{"compound": "B2 RhAl", "space_group": "Pm-3m", "method": "DFT (LDA)", "mean atomic volume [Å³/atom]": 12.9}
{"compound": "phase III potassium nitrate", "system": "P = 4 GPa", "method": "DFT (PBEsol)", "mean atomic volume [Å³/atom]": 12.6, "observed": "KNO3 (R3m) at ambient pressure: volume = 15.92 Å³/atom (diffraction)"}
{"compound": "MoNbAlC", "space_group": "P-6m2", "method": "SevenNet-l3i5 (machine-learned potential)", "mean atomic volume [Å³/atom]": 14.3}
{"compound": "cubic zirconium nitride", "method": "DFT (PBE)", "mean atomic volume [Å³/atom]": 12.1, "observed": "volume = 11.99 Å³/atom (diffraction)"}
{"compound": "Nb3Sb", "space_group": "Pm-3n", "system": "-1.2% uniaxial strain along [001]", "method": "DFT (r2SCAN)", "mean atomic volume [Å³/atom]": 18.3, "observed": "unstrained Nb3Sb (Pm-3n): volume = 18.24 Å³/atom (diffraction)"}
{"compound": "tetragonal lithium cyanamide (Li₂CN₂)", "space_group": "I4/mmm", "system": "+1.5% (001) biaxial strain", "method": "DFT (PBEsol)", "mean atomic volume [Å³/atom]": 11.9, "observed": "unstrained Li2CN2 (I4/mmm): volume = 11.78 Å³/atom (diffraction)"}
{"compound": "matlockite-type SrFCl", "space_group": "P4/nmm", "method": "PET-OMAD-S (machine-learned potential)", "mean atomic volume [Å³/atom]": 19.2, "observed": "volume = 19.74 Å³/atom (diffraction)"}
{"compound": "hexagonal scandium monoselenide (ScSe)", "space_group": "P6₃/mmc", "method": "optB88-vdW", "mean atomic volume [Å³/atom]": 21.0, "observed": "ScSe (Fm-3m): volume = 20.09 Å³/atom (diffraction)"}
{"compound": "AlB2-type MgB2", "space_group": "P6/mmm", "method": "DFT (LDA)", "mean atomic volume [Å³/atom]": 9.2, "observed": "volume = 9.68 Å³/atom (diffraction)"}
{"compound": "rock-salt magnesium sulfide", "method": "DFT (PBEsol)", "mean atomic volume [Å³/atom]": 17.4, "observed": "volume = 17.61 Å³/atom (diffraction)"}
{"compound": "hexagonal LiAuGe", "space_group": "P6₃/mmc", "method": "PBE+D3(BJ)", "mean atomic volume [Å³/atom]": 16.3}
{"compound": "C15 ZrMo2", "space_group": "Fd-3m", "method": "DFT (r2SCAN)", "mean atomic volume [Å³/atom]": 18.3, "observed": "volume = 18.15 Å³/atom (diffraction)"}
{"compound": "ZnO", "space_group": "F-43m", "system": "+1% uniaxial strain along [001]", "method": "Tersoff (force field)", "mean atomic volume [Å³/atom]": 11.8, "observed": "unstrained ZnO (P63mc): volume = 11.90 Å³/atom (298 K, diffraction)"}
{"compound": "cubic Mo₃Al", "space_group": "Pm3̄m", "method": "EAM (force field)", "mean atomic volume [Å³/atom]": 17.4}
{"compound": "antiperovskite Sr3PbO", "space_group": "Pm-3m", "method": "DFT (PBE)", "mean atomic volume [Å³/atom]": 28.2, "observed": "volume = 27.32 Å³/atom (diffraction)"}
{"compound": "NaN3", "space_group": "R-3m", "method": "DFT (PBEsol)", "mean atomic volume [Å³/atom]": 14.6}
{"compound": "rhombohedral potassium lanthanum sulfide (KLaS₂)", "space_group": "R3̄m", "method": "DFT (PBEsol)", "mean atomic volume [Å³/atom]": 28.1, "observed": "volume = 28.79 Å³/atom (300 K, diffraction)"}
{"compound": "orthorhombic barium monosilicide (BaSi)", "space_group": "Cmcm", "method": "optB88-vdW", "mean atomic volume [Å³/atom]": 31.6, "observed": "volume = 30.97 Å³/atom (diffraction)"}
{"compound": "cubic TiIn₃N₄", "space_group": "Pm3̄m", "method": "DFT (LDA)", "mean atomic volume [Å³/atom]": 11.6}
{"compound": "orthorhombic MoPt₂", "space_group": "Immm", "method": "DFT (r2SCAN)", "mean atomic volume [Å³/atom]": 15.1, "observed": "volume = 14.77 Å³/atom (diffraction)"}
{"compound": "rock-salt strontium selenide", "space_group": "Fm3̄m", "method": "PET-OMat-S (machine-learned potential)", "mean atomic volume [Å³/atom]": 31.3, "observed": "volume = 30.23 Å³/atom (diffraction)"}
{"compound": "naquite (iron monosilicide)", "system": "P = 6 GPa", "method": "DFT (PBE)", "mean atomic volume [Å³/atom]": 10.8}
{"compound": "SnGeSi4", "space_group": "I-4m2", "method": "GFN1-xTB (tight binding)", "mean atomic volume [Å³/atom]": 23.8}
{"compound": "B2 MgAg", "system": "P = 15 GPa", "method": "PBE+D4", "mean atomic volume [Å³/atom]": 15.4, "observed": "MgAg (Pm-3m) at ambient pressure: volume = 17.64 Å³/atom (diffraction)"}
{"compound": "cubic ordered ScSe₀.₂₅S₀.₇₅", "space_group": "Pm3̄m", "method": "DFT (PBEsol)", "mean atomic volume [Å³/atom]": 17.7}
{"compound": "LaTe", "space_group": "P63/mmc", "method": "DFT (PBEsol)", "mean atomic volume [Å³/atom]": 33.3, "observed": "LaTe (Fm-3m): volume = 33.32 Å³/atom (diffraction)"}
{"compound": "low cristobalite (silica)", "system": "P = 6 GPa", "method": "non-SCC DFTB (tight binding)", "mean atomic volume [Å³/atom]": 10.3, "observed": "SiO2 (P41212) at ambient pressure: volume = 14.27 Å³/atom (diffraction)"}
{"compound": "rock-salt strontium oxide", "system": "P = 12 GPa", "method": "PET-OMAD-S (machine-learned potential)", "mean atomic volume [Å³/atom]": 15.1, "observed": "SrO (Fm-3m) at ambient pressure: volume = 17.18 Å³/atom (diffraction)"}
{"compound": "tetragonal ordered In₀.₇₅Ga₀.₂₅N", "space_group": "P4̄m2", "method": "PET-OMAD-S (machine-learned potential)", "mean atomic volume [Å³/atom]": 14.4}
{"compound": "rhombohedral TiSiC₂", "space_group": "R3m", "system": "uniaxially strained by -1% along [11̄00]", "method": "PET-OMat-S (machine-learned potential)", "mean atomic volume [Å³/atom]": 11.9}
{"compound": "hexagonal gallium nitride", "method": "PBEsol+D3(BJ)", "mean atomic volume [Å³/atom]": 11.7, "observed": "volume = 11.52 Å³/atom (diffraction)"}
{"compound": "B1 scandium nitride", "method": "DFT (PBE)", "mean atomic volume [Å³/atom]": 11.5, "observed": "volume = 11.46 Å³/atom (diffraction)"}